First-principles data

Crystal  Space group  System  Theory  Remark  Calculated bandgap energy [eV]  experiment
MgHf5  P-62m  -  LDA (VWN)  -  0.00  -
Mn3MoO6  R-3  -  HSE06 hybrid DFT  -  1.21  -
Pb3ZrTi2O9  Pm  +2.4% uniaxial strain along [001]  DFT (PBEsol)  -  2.20  -
Y2ErZn6Al6  Fmmm  -  HISS  -  0.00  -
CS2  P42/mnm  at 2 GPa  DFT-LDA  -  2.32  -
C6H4S4  P21/c  at 6 GPa  HSE06+D3(BJ)  -  1.56  -
Y2PtZn  P4/mmm  -  DFT (PBEsol)  -  0.00  -
Ga5N2As3  R3m  on the lattice of Ga5N2P3  r2SCAN meta-GGA  -  0.00  -
Cd5MgSe4Te2  P3m1  +1.6% uniaxial strain along [11-20]  SOGGA  doubtful: the gap is so narrow that the bands may be crossed or inverted  0.11  -
InGa3Tl4Se8  P3m1  +0.5% biaxial strain in the (0001) plane  HSE06+D3(BJ)  -  0.40  -
C20H16  P-1  at 3 GPa  rVV10  -  2.60  -
LaRu4Sb12  Im-3  +0.75% uniaxial strain along [001]  DFT (PBEsol)  -  0.00  unstrained LaRu4Sb12 (Im-3): band gap 0 eV (a metal, no gap)
La2GaAl2Sn  P-6m2  P-6m2 order with 62% unlike pairs  DFT (PBEsol)  -  0.00  -
C12H12Cl4N2Pd  P-1  -  HISS  -  2.90  -
NiPd2Fe  P4/mmm  +1% biaxial strain in the (001) plane  HSE03  -  0.00  -
LiAu2F6  P321  on the lattice of LiCu2F6  PBEsol+D3(BJ)  -  0.00  -
MnNiZn6  I4/mmm  at 3 GPa  DFT (PBEsol)  -  0.00  -
SnCl2F  I4/mmm  -  GW (G₀W₀@HSE06)  -  3.56  -
Al2SbP  I-42d  at 0.5 GPa  DD-PBE0  -  1.22  -
GaBr2I  P63/mmc  -  HSE06 hybrid DFT  -  2.23  -
Ag2MgSiO4  I-4  on the lattice of Ag2CdSiO4  HSE06 hybrid DFT  -  2.28  -
Co2PtFe8  C2/m  -  PBEsol+DMFT  -  0.00  -
InCrFCl2  P4/mmm  spins parallel  HISS  doubtful  2.01  -
NbMo6  R-3m  -1.2% biaxial strain in the (0001) plane  r2SCAN meta-GGA  -  0.00  -
IrNi2Cu2  Imm2  -  DFT (PBEsol)  -  0.00  -
A15 Nb3Sn  -  +1% biaxial strain in the (001) plane  WC  -  0.00  unstrained Nb3Sn (A15, Pm-3n): band gap 0 eV (a metal, no gap)
LaAsS4  I41/a  -  HSE06 hybrid DFT  -  1.32  -
SrZrN2  I-42d  -  HSE06 hybrid DFT  -  3.24  -
Li2CdSiS2Se2  Cc  -  HSE06 hybrid DFT  -  3.06  -
Ge4Si7C  P3m1  -  vdW-DF3-opt2  -  0.00  -
In3Ga2As2Sb3  Cm  -  DFT (PBEsol)  -  0.00  -
Mg3HgTeSe3  R3m  -  HSE06 hybrid DFT  -  1.98  -